Computed values

Formula, Symmetry, System, experimental value, Method, Remark, Result
Cd4SSeTe2, "P3m1, trigonal", uniaxially strained by +2% along [0001], -, PBEsol, -, strain energy 1.918 meV per atom; uniaxial normal stress (compression negative) 1.075 GPa
Nb3MoRu4, "Pmmm, orthorhombic", -, -, r²SCAN, -, first-shell Mo bond distance (max.) 3.004 Å
TaP (tantalum monophosphide), "I41md, tetragonal", in the TaAs lattice, -, PET-MAD-S 1.6 (machine-learned potential), -, elastic constant C44 91.12 GPa; Poisson's ratio (Voigt–Reuss–Hill average) 0.257; longitudinal sound velocity vl (polycrystalline) 5.258 km s⁻¹; S-wave velocity of the polycrystalline material 3.009 km s⁻¹; θD from the mean sound velocity 384.6 K
ZnSiO3, C2/m, -, -, LDA, without LO-TO splitting, highest optical phonon frequency at Γ 936 1/cm
Rb6Mn2O7, "P21/c, monoclinic", -, -, PBE+U, -, maximum site-projected spin moment 2.880 μ_B
BaNiF4 (barium nickel tetrafluoride), "Cmc21, orthorhombic", -, "volume 14.59 Å³/atom (296 K, diffraction)", PET-OMat-S (machine-learned potential), -, mean atomic volume 15.3 Å³ per atom
ScGe2TaO6, "Pmm2, orthorhombic", -, -, HSE06, -, calculated smallest direct gap 3.218 eV
Al3As2Sb, Imm2, +0.8% uniaxial strain along [100], -, PBEsol, without LO-TO splitting, highest optical phonon frequency at Γ 349 1/cm
MnFePdNi9, Amm2, -, -, WC, -, "near-Fermi-level density of states (DOS, window half-width ≈ 0.4 eV) 1.116 states/eV per atom; spin polarisation near the Fermi level -38.59 %; maximum site-projected spin moment 3.074 μ_B"
TiGe, "F-43m, cubic", -, -, LDA, -, mean atomic volume 23.3 Å³ per atom
Pd5AuSn2, "Amm2, orthorhombic", 12 GPa, -, optB88-vdW, -, "near-Fermi-level density of states (DOS, window half-width ≈ 0.2 eV) 0.376 states/eV per atom"
MgCdZnO3, P3m1, -2% biaxial strain in the (11-20) plane, -, PBEsol, -, out-of-plane strain ε⊥ for the (11-20) orientation 1.907 %
In2BAlN4, "Cm, monoclinic", -, -, PBE, -, calculated smallest direct gap 0.630 eV
VW2NbS8, "P3m1, trigonal", +1.5% isotropic strain within the (0001) plane, -, vdW-DF2, "doubtful: the average over energy may be far from the value at the Fermi level itself, and can even change the other way", "near-Fermi-level density of states (DOS, window half-width ≈ 0.4 eV) 0.301 states/eV per atom; spin polarisation near the Fermi level -14.80 %"
moschelite (mercury(I) iodide), "I4/mmm, tetragonal", "uniaxially strained by +1.5% along [100], zero transverse strain", -, HSE06@PBE, -, calculated smallest direct gap 2.637 eV
Mg6CdZnO8, C2/m, +1.5% uniaxial strain along [100], -, vdW-DF, -, average electron effective mass 0.33 m0
PbSiSe2Te, -, nanosheet, -, rVV10, -, average nearest-neighbour interatomic distance 2.720 Å; geometric thickness (center to center of the outermost atoms) 8.141 Å; lattice constant a 3.824 Å; Si-site bond length averaged over the 6 nearest neighbours 2.682 Å
TiWCN, "P3, trigonal", -, -, PBE, -, lattice constant a 5.153 Å; c 5.711 Å; ρ 9.775 g/cm^3; average nearest-neighbour interatomic distance 2.043 Å; shortest bond length from Ti to its first coordination sphere 2.138 Å; first-shell Ti bond distance (max.) 2.175 Å
FeCoPd2B4, "Pm, monoclinic", -, -, SevenNet-l3i5 (machine-learned potential), doubtful: it relaxed to a cell whose proportions differ from the given one's by over 8%, formation energy from the elements -0.21 eV/atom
ordered Sn0.5Ge0.5O2, "Cmmm, orthorhombic", -, -, SevenNet-0 (machine-learned potential), -, formation energy from the elements -1.64 eV/atom
ordered MoS0.5Se1.5, -, "nanosheet, +4% uniaxial strain along the shortest lattice vector", -, GFN1-xTB (tight binding), -, lowest q = 0 optical phonon frequency ν_opt (minus sign if imaginary) 85.73 1/cm
cubic lanthanum aluminum oxide, "Pm-3m, cubic", -, -, r²SCAN+D4, doubtful, directionally averaged hole effective mass (harmonic mean) 0.907 m0
TaW6, C2/m, -1.2% biaxial strain in the (001) plane, -, r²SCAN, "doubtful: the k-mesh, or the interpolation on it, may be too coarse", "near-Fermi-level density of states (DOS, window half-width ≈ 0.2 eV) 0.370 states/eV per atom"
ordered Si0.1Ge0.9, "R3m, rhombohedral", -, -, WC, -, formation energy from the elements 0.01 eV/atom